DFT results

Crystal & Symmetry & System & Theory & Remark & Result & expt. \\
\hline
monoclinic AgSn$_{2}$Sb$_{3}$ & Cc & - & r²SCAN & - & density of states N(E) averaged over approximately E$_{F}$ ± 0.4 eV 0.120 states/eV per atom & - \\
monoclinic Ga$_{2}$Al$_{3}$As$_{5}$ & Cm & at 1 GPa & DFT-LDA & - & theoretical minimum direct band gap 1.453 eV & - \\
hexagonal LuHAt$_{2}$ & P6$_{3}$/mmc & - & HSE06+D3(BJ) & doubtful: it includes the strain energy of another functional's geometry & enthalpy of formation -1.31 eV atom⁻¹ & - \\
tetragonal LiCuSc$_{2}$Se$_{4}$ & I$\bar{4}$2m & - & DFT-LDA & - & lowest zone-centre optic mode frequency (negative when imaginary) 49.60 cm-1 & - \\
tetragonal YTiGe & P4/nmm & - & r²SCAN+SOC & - & density of states N(E) averaged over approximately E$_{F}$ ± 0.4 eV 0.922 states/eV per atom & - \\
B2 CoFe & - & +1.2% biaxial strain in the (110) plane & MEAM (force field) & - & volume 11.9 Å³/atom & unstrained CoFe (Pm-3m): volume = 11.66 Å³/atom (diffraction) \\
Ti2CO & P4/mmm & - & GGA-PBEsol & - & lowest zone-centre optic mode frequency (negative when imaginary) 246.8 cm-1 & - \\
tetragonal AgIn$_{2}$AsS$_{2}$ & I$\bar{4}$m2 & - & SOGGA11-X & - & theoretical bandgap 2.45 eV & - \\
hexagonal LaCuSn & P6$_{3}$mc & on the lattice of LaAuSn & HSE & - & theoretical bandgap 0.00 eV & - \\
LaY2InN & P4/mmm & - & r²SCAN & doubtful: the cell and its end members may not have kept one structure & mixing energy relative to La$_{3}$InN and Y$_{3}$InN in the Pm$\bar{3}$m structure 44.26 meV atom⁻¹ & - \\
trigonal CaVZnF$_{6}$ & P312 & +3.6% biaxial strain in the (0001) plane & CAM-B3LYP & without LO-TO splitting & ω$_{max}$(Γ) 437 cm-1 & - \\
InGa3Al2P2As4 & P1 & - & HSE & doubtful: it includes the strain energy of another functional's geometry & mixing energy relative to Ga$_{2}$AlPAs$_{2}$ and In$_{2}$AlPAs$_{2}$ in the Cm structure 9.495 meV atom⁻¹ & - \\
chalcopyrite-type CuPN$_{2}$ & - & +2.25% uniaxial strain along [110], other dimensions held & PET-OMat-S (machine-learned potential) & - & E$_{strained}$ − E$_{unstrained}$ 4.426 meV atom⁻¹; tension-positive uniaxial stress 6.288 GPa & - \\
tetragonal Ag$_{2}$Pd$_{3}$Zn & P4/mmm & - & AM05 & - & enthalpy of formation -0.24 eV atom⁻¹ & - \\
orthorhombic MgHfAg$_{4}$ & Cmmm & - & r²SCAN & - & enthalpy of formation -0.08 eV atom⁻¹ & - \\
orthorhombic NaBO$_{2}$ & Cmc2$_{1}$ & +3% uniaxial strain along [010], other dimensions held & GGA-PBEsol & without LO-TO splitting & ω$_{max}$(Γ) 1424 cm-1 & - \\